Calculated properties

ScSn3C3N in Pm, on the lattice of GaSn3C3N by DFT-PBEsol (remark: without LO-TO splitting) → highest optical phonon frequency at Γ 694 cm^-1
CdI2-type hafnium(IV) sulfide, biaxially strained by +0.5% in the (0001) plane by rev-vdW-DF2 (remark: without LO-TO splitting) → highest optical phonon frequency at Γ 323 cm^-1; vs measured: unstrained HfS2 (1T, P-3m1): highest zone-centre phonon = 337.4 cm⁻¹ (single crystal, 300 K, Raman scattering)
HfSc₂P₂ in Immm by DFT-HSE06 (remark: without LO-TO splitting) → highest optical phonon frequency at Γ 395 cm^-1
Na2CaSnBr6 in R3 by MACE-MPA-0 (machine-learned potential) (remark: without LO-TO splitting) → highest optical phonon frequency at Γ 175 cm^-1
Sc2Zr2Cu in I4/mmm by DFT-PBEsol (remark: without LO-TO splitting) → highest optical phonon frequency at Γ 201 cm^-1
ordered In₀.₆Ga₀.₄P₀.₆As₀.₄ in Imm2, +2% biaxial (001) strain at constant perpendicular cell length by DFT-HSE06 (remark: without LO-TO splitting) → highest optical phonon frequency at Γ 334 cm^-1
Au₂RhSc in P4/mmm by AM05 (remark: without LO-TO splitting) → highest optical phonon frequency at Γ 245 cm^-1
Cu₄PdSb in F-43m by PET-OMAD-S (machine-learned potential) (remark: without LO-TO splitting) → highest optical phonon frequency at Γ 328 cm^-1
Zn₃Pt₂Sc in P6/mmm by DFT-r2SCAN (remark: without LO-TO splitting) → highest optical phonon frequency at Γ 290 cm^-1
Zn₃SSeTe in Cm, applied [001]–[010] shear of +2.25% by DFT-PBEsol (remark: without LO-TO splitting) → highest optical phonon frequency at Γ 303 cm^-1
BaAu in R-3m by BEEF-vdW (remark: without LO-TO splitting) → highest optical phonon frequency at Γ 97 cm^-1
ordered AlP₀.₆As₀.₄ in R3m by DFT-r2SCAN (remark: without LO-TO splitting) → highest optical phonon frequency at Γ 470 cm^-1
LuScCu2O4 in P-3m1 by DFT-r2SCAN (remark: without LO-TO splitting) → highest optical phonon frequency at Γ 744 cm^-1
c-boron monoarsenide, pressure: 12 GPa by AM05 (remark: without LO-TO splitting) → highest optical phonon frequency at Γ 747 cm^-1; vs measured: BAs (zinc blende, F-43m) at ambient pressure: highest zone-centre phonon = 698 cm⁻¹ (single crystal, 294 K, Raman spectroscopy)
HfTiN2S in I4mm, -0.5% biaxial strain in the (001) plane by DFT-HSE06 (remark: without LO-TO splitting) → highest optical phonon frequency at Γ 692 cm^-1
SrB2PtO6 in R-3, +2% biaxial strain in the (11-20) plane by DFT-r2SCAN (remark: without LO-TO splitting) → highest optical phonon frequency at Γ 1270 cm^-1
CrVMoNbC₂ in P4mm by MACE-MPA-0 (machine-learned potential) (remark: without LO-TO splitting) → highest optical phonon frequency at Γ 666 cm^-1
Ag₂Ru₄WTa in C2/m by PET-MAD-S 1.6 (machine-learned potential) (remark: without LO-TO splitting) → highest optical phonon frequency at Γ 251 cm^-1
InAg₂PdCo in P3m1, biaxially strained by +2.4% in the (0001) plane by DFT-HSE06 (remark: without LO-TO splitting) → highest optical phonon frequency at Γ 189 cm^-1
Al₄NSb₃ in I-42m, uniaxial strain ∥ [110]: +4.5% by MACE-MPA-0 (machine-learned potential) (remark: without LO-TO splitting) → highest optical phonon frequency at Γ 486 cm^-1
Ti₃MoC₄ in I4/mmm by DFT-PBEsol (remark: without LO-TO splitting) → highest optical phonon frequency at Γ 660 cm^-1
nickel orthogermanate (Ni₂GeO₄) in Fd-3m, biaxially strained by -1% in the (001) plane by PET-OMat-S (machine-learned potential) (remark: without LO-TO splitting) → highest optical phonon frequency at Γ 717 cm^-1
WRbCs₂F₆ in Fm-3m by DFT-PBEsol (remark: without LO-TO splitting) → highest optical phonon frequency at Γ 529 cm^-1
TaNaLi₂S₄ in P-42m, biaxially strained by +4.5% in the (001) plane by DFT-PBEsol (remark: without LO-TO splitting) → highest optical phonon frequency at Γ 434 cm^-1
AlCuNiTa in F-43m by WC (remark: without LO-TO splitting) → highest optical phonon frequency at Γ 303 cm^-1
GaRhRuHf in F-43m by N12 (remark: without LO-TO splitting) → highest optical phonon frequency at Γ 205 cm^-1
AlBP₂ in R3m by PET-OMat-S (machine-learned potential) (remark: without LO-TO splitting) → highest optical phonon frequency at Γ 704 cm^-1
Zn4SSe2Te in I-42m by PET-OMAD-S (machine-learned potential) (remark: without LO-TO splitting) → highest optical phonon frequency at Γ 295 cm^-1
CdZn₃Mg₂S₂Se₄ in P1 by DFT-PBEsol (remark: without LO-TO splitting) → highest optical phonon frequency at Γ 346 cm^-1
CsYIn2Br6 in R3, on the lattice of CsLaIn2Br6 by HISS (remark: without LO-TO splitting) → highest optical phonon frequency at Γ 180 cm^-1
cesium hexafluorobromate(V) (CsBrF₆) in R-3m by DFT-r2SCAN (remark: without LO-TO splitting) → highest optical phonon frequency at Γ 559 cm^-1; vs measured: CsBrF6 (R-3): highest zone-centre phonon = 562 cm⁻¹ (powder, Raman)
CdZn2S3 in P31m by DFT-r2SCAN (remark: without LO-TO splitting) → highest optical phonon frequency at Γ 334 cm^-1